First-principles data

Compound & Symmetry & Functional & Remark & Result & observed \\
\hline
tetragonal PaNS & P4/nmm & DFT (r2SCAN) & - & calculated least direct gap 0.24 eV; calculated band gap with spin-orbit coupling 0.12 eV & - \\
Pt2TeS6 & P-31m & hybrid DFT (HSE06) & - & calculated least direct gap 1.08 eV; calculated band gap with spin-orbit coupling 0.18 eV; calculated least direct gap with spin-orbit coupling 0.97 eV & - \\
orthorhombic CaZr$_4$N$_6$ & Cmcm & hybrid DFT (HSE06) & - & calculated least direct gap 1.56 eV; calculated band gap with spin-orbit coupling 1.52 eV & - \\
CsCaErBr6 & P312 & hybrid DFT (HSE06) & 4f levels left out & calculated least direct gap 6.06 eV & - \\
monoclinic Rb$_2$Cu$_2$NiF$_6$ & C2/m & r2SCAN+U & - & calculated least direct gap 1.94 eV & - \\
monoclinic Li$_2$CeS$_3$ & C2/c & hybrid DFT (HSE06) & - & calculated least direct gap 2.20 eV; calculated band gap with spin-orbit coupling 1.93 eV; calculated least direct gap with spin-orbit coupling 2.07 eV & - \\
SiO2 & Ia-3d & hybrid DFT (HSE06) & - & calculated least direct gap 7.61 eV; calculated band gap with spin-orbit coupling 7.59 eV & SiO2 (P42/mnm): optical gap = 8.75 eV (single crystal, 290 K, optical absorption threshold); SiO2 (amorphous, fused silica): band gap = 9.0 eV (298 K) \\
hexagonal Ba$_7$I$_2$Cl$_{12}$ & P$\bar{6}$ & r2SCAN+rVV10 & - & calculated least direct gap 4.70 eV; calculated band gap with spin-orbit coupling 4.46 eV & - \\